First-principles data

[PET-OMat-S (machine-learned potential)] SnPbGe2 in Cm, No. 8: Voigt–Reuss–Hill shear modulus = 21.53 GPa, VRH-averaged elastic modulus E = 54.75 GPa, Poisson's ratio (Hill) = 0.271, aggregate compressional wave velocity V_P = 3.334 km/s, speed of sound (shear waves, polycrystal) = 1.868 km/s, Debye temperature Θ_D from the average sound velocity = 195.6 K
[r2SCAN] WSiC2 in P63mc, No. 186: lattice constant a = 3.098 Å, c-axis length = 11.22 Å, density = 8.404 g cm⁻³, mean nearest-neighbour (NN) spacing = 1.935 Å
[PET-OMat-S (machine-learned potential)] SnGePb14 in P-42m (remark: without LO-TO splitting): highest Γ-point phonon frequency = 153 1/cm
[PET-OMat-S (machine-learned potential)] beta-Sn3N4 in P63/m: B_0 = 110 GPa; vs observed: Sn3N4 (Fd-3m): bulk modulus 158 GPa (powder, high-pressure X-ray diffraction in argon)
[PET-OMat-S (machine-learned potential)] Nb3Ni2Al7 in Fmmm, No. 69 (remark: without LO-TO splitting): highest Γ-point phonon frequency = 369 1/cm
[r2SCAN] orthorhombic MoB: lattice constant a = 3.149 Å, lattice parameter b = 8.506 Å, c-axis length = 3.085 Å, density = 8.580 g cm⁻³, mean nearest-neighbour (NN) spacing = 2.083 Å, shortest B nearest-neighbour distance = 1.846 Å; vs observed: a = 3.142, b = 8.496, c = 3.072 Å (on the paper's own axes), density 8.4 g/cm³ (β)
[r2SCAN+D3(BJ)] HgSn2ZnO4 in P4/nmm, No. 129: calculated energy band gap = 0.00 eV
[PBE+U] SrEu2As4 in Fdd2, No. 43: volume per atom = 28.5 A^3/atom
[Vashishta (force field)] InP, +2% uniaxial deformation along [111] (remark: without LO-TO splitting): highest Γ-point phonon frequency = 315 1/cm; vs observed: unstrained InP (zinc blende, F-43m): highest zone-centre phonon 302 cm⁻¹ (confocal micro-Raman)
[r2SCAN] CuCrTiS4 in Imma, No. 74, +1% biaxial strain parallel to (100): N(E) within ~0.4 eV of E_F = 0.158 states/eV per atom, spin polarization P close to the Fermi level = 20.78 %, maximum site-projected spin moment = 2.995 μB, ΔE vs. the undeformed cell = 1.822 meV/atom, average in-plane normal stress (+ tensile, − compressive) = 1.769 GPa
[MACE-MPA-0 (machine-learned potential)] PbCaSb4O12 in P-31m, No. 162: B_0 = 93 GPa
[PBEsol] In2GaAlN4 in P3m1: electron effective mass = 0.09 mₑ